DFT results

rev-vdW-DF2 run on boron nitride (BN) (P-6m2) finished: volume = 8.8 Å³/atom; vs observed: BN (F-43m): volume 5.91 Å³/atom (diffraction)
PBEsol run on (11-20)-oriented MgO2Zn surface (R3m), 8.1 Å thick finished: ionization energy = 5.54 eV
LDA run on AsMn2Na2Sb (P4mm) (remark: not the ground state) finished: density of states within about 0.4 eV of the Fermi level = 0.690 states/eV per atom, spin polarisation near the Fermi level = -7.86 %, largest spin moment on one atom = 2.477 μB
HSE06 run on S3SeW2 (P2/m), freestanding sheet, layer number N = 1 finished: calculated smallest direct gap = 2.380 eV
TPSS run on As2MoNb (P-3m1), neutral arsenic antisite on the niobium site (site 1 of 2), 32-atom cell, μi = μi(pure element) (remark: doubtful: it includes the strain energy of another functional's geometry) finished: defect formation energy = 3.36 eV
revPBE run on AsGa2In2PSb2 (P1) (remark: doubtful: it includes the strain energy of another functional's geometry) finished: energy of mixing from In2Ga2PAs3 and In2Ga2PSb3 in the C2 structure = 3.886 meV/atom
PBEsol run on Ge2Mg3O8Zn (P-3m1) finished: mean electronic relative permittivity = 3.443, long-wavelength refractive index (mean over directions) = 1.855, birefringence (extraordinary less ordinary index) = 0.008
PBE run on HZO (HfZrO4) (Pmmn), (010)-oriented surface, 5.3 Å thick (remark: doubtful: it includes the strain energy of another functional's geometry) finished: surface energy = 1.66 J/m2